Computed values

formula; symmetry; system; functional; remark; result; lab value
ZrMnRh2; P4/mmm; -; PBEsol; -; formation energy per atom -0.55 eV/atom; -
FeCo2Ni; P2/m; -; SevenNet-l3i5 (machine-learned potential); -; bulk modulus B_0 157 GPa; -
NbCu7; Fm-3m; -; MVS; -; "DOS within ~0.2 eV of E_F 0.459 states/eV per atom; DOS spin polarization near E_F 34.84 %; largest local spin magnetic moment μ_spin 1.141 μ_B"; -
Nb2Pt2S6TeSe; Cm; -; PBEsol; -; formation energy per atom -0.63 eV/atom; -
SnZnSeTe; P2_1/m; -; LDA; doubtful: it includes the strain energy of another functional's geometry; formation energy per atom -0.28 eV/atom; -
TiPtAu7; Imm2; -; SG4; doubtful: it relaxed to a cell whose proportions differ from the given one's by over 8%; volume per atom 16.5 A^3/atom; -
tantalum disulfide; -; isolated sheet; r2SCAN; -; electron work function 6.06 eV; -
MgScRhPt; F-43m; -; PET-MAD-S 1.6 (machine-learned potential); -; bulk modulus B_0 127 GPa; -
ZrNbMn2; I4_1/amd; ferromagnetic (110) sheets with alternating magnetization; PBEsol; -; "DOS within ~0.4 eV of E_F 0.890 states/eV per atom; largest local spin magnetic moment μ_spin 0.000 μ_B; total energy relative to the ferromagnetically initialized calculation 2.76 meV per Mn atom"; -
Zr4PdNi; I422; -; mBEEF; -; volume per atom 19.0 A^3/atom; -
CsUCuSe3; Cmcm; +1.5% biaxial strain in the (100) plane; PBEsol; -; "unit-cell parameter a 4.017 Å; lattice constant b 16.05 Å; unit-cell edge length c 10.65 Å; density 6.493 g/cm3; average nearest-neighbor distance 2.688 Å; distance from uranium to the closest atom in its first coordination shell 2.812 Å"; CsUCuSe3 (Cmcm): a = 4.144 Å (153 K, on the paper's own axes)
Ca2MnO3Br; P4/nmm; -; HSE06+D3(BJ); not the ground state; volume per atom 14.8 A^3/atom; -
NaNbS2; P-6m2; -; HLE17; -; hole effective mass (harmonic mean over directions) 0.827 m0; -
In3P2As; P-4m2; P-4m2 ordered phase, 44% dissimilar pairs; r2SCAN; -; formation energy per atom -0.37 eV/atom; -
InAl4P4As; I-4; -; TASK; -; theoretical minimum direct band gap 3.030 eV; -
SnCdSSe; P2/m; ε_biax = -0.8% in the (001) plane; PBEsol; -; theoretical bandgap 0.00 eV; -